Calculated properties

r2SCAN meta-GGA gives K₂PtTe₂ (Immm, no. 71) a formation energy of -0.97 eV atom⁻¹.
r2SCANh predicts that Cs₂VF₅ (P4/mmm, no. 123) has a computed direct band gap of 2.86 eV, a D_calc of 3.94 g/cm3 and a decomposition energy (negative if stable) of -26 meV per atom.
r2SCAN meta-GGA gives YCr2B6 (Immm) an atomic volume of 9.2 A^3/atom.
G0W0 from r2SCAN, before the exciton predicts that alpha-GaPO4 (P3121) has a computed G0W0 band gap without excitonic effects of 8.31 eV.
r2SCAN meta-GGA gives InAsO₃ (Pnma, no. 62) a magnetization M of 0.00 μ_B/atom.
r2SCAN+rVV10 predicts that Sc₂GeTe₄ (R3̄m, no. 166) has a magnetization M of 0.00 μ_B/atom.
r2SCAN meta-GGA predicts that a (101)-oriented Ti₅Co surface (Cmcm, no. 63) (spin polarization neglected) has a vacuum work function of 4.12 eV.
r2SCAN meta-GGA gives LiScF4 (I41/a) a formation energy of -3.90 eV atom⁻¹.
r2SCAN meta-GGA gives Mn₂Co₄GaGe (R3̄m, no. 166) a D_calc of 8.85 g/cm3, a decomposition energy (negative if stable) of -6 meV per atom, an E_coh per atom of 4.27 eV atom⁻¹ and a DOS at the Fermi level of 0.44 per eV per atom.
r2SCAN meta-GGA gives the (10-11) surface of Th2Zn17-type Sm2Fe15Al2 (R-3m) a vacuum work function of 3.67 eV.
r2SCAN meta-GGA gives the (001) surface of ZrNiZn4 (Pmma) (no spin) a surface energy of 1.52 J/m².
r2SCAN+rVV10 gives a (001)-oriented PON₉ surface (P2₁/c, no. 14) a surface energy of 0.16 J/m².
r2SCAN meta-GGA gives La₂Ru₅B₄ (Fmmm, no. 69) an atomic volume of 14.4 A^3/atom.
r2SCAN+rVV10 predicts that a (110)-oriented TlSe-type thallium indium disulfide surface has an ionization energy of 4.81 eV.
r2SCAN meta-GGA predicts that CaNi₁₂B₆ (R3̄m, no. 166) has a D_calc of 7.12 g/cm3, a decomposition energy (negative if stable) of -57 meV per atom, an E_coh per atom of 5.36 eV atom⁻¹ and a DOS at the Fermi level of 0.45 per eV per atom.
r2SCAN+rVV10 gives In2SnSe (I-42d) a computed band gap Eg of 0.00 eV.
r2SCAN meta-GGA predicts that SrP (P6̄2m, no. 189) has a magnetization M of 0.00 μ_B/atom.
r2SCAN+rVV10 gives NaAgMnTe₂ (P3m1, no. 156) a formation energy of -0.61 eV atom⁻¹.
r2SCAN+DMFT at 600 K with a fixed double counting predicts that FeAl₆Si₂ (P6̄2m, no. 189) has a percentage of magnetic-ion-derived states at the poorer edge of the DMFT gap Eg, reported as 0 if Eg is zero or set by a wide band of 0.00 % and a mean long-time local moment on iron in dynamical mean-field theory of 0.24 Bohr magnetons.
r2SCAN meta-GGA gives a (310)-oriented CrGa₄ surface (Im3̄m, no. 229) (spin polarization neglected) a surface energy of 1.73 J/m².
r2SCAN meta-GGA gives Ti₂NiSi₂ (C2/m, no. 12) a magnetization M of 0.00 μ_B/atom.
r2SCAN+rVV10 gives a (010)-oriented Sr₂GaSbS₅ surface (Pnma, no. 62) a surface energy of 0.49 J/m².
HSE06 hybrid DFT predicts that hexagonal gallium nitride has a computed band gap Eg of 3.25 eV. As measured, it has a band gap of 3.34 eV.
a learned potential, Reuss's bound at 300 K, on a structure that the potential relaxed and DFT didn't predicts that Ba2MnTe3 (Pnma) has a MLFF Reuss bound on the bulk modulus at T = 300 K of 32.3 GPa.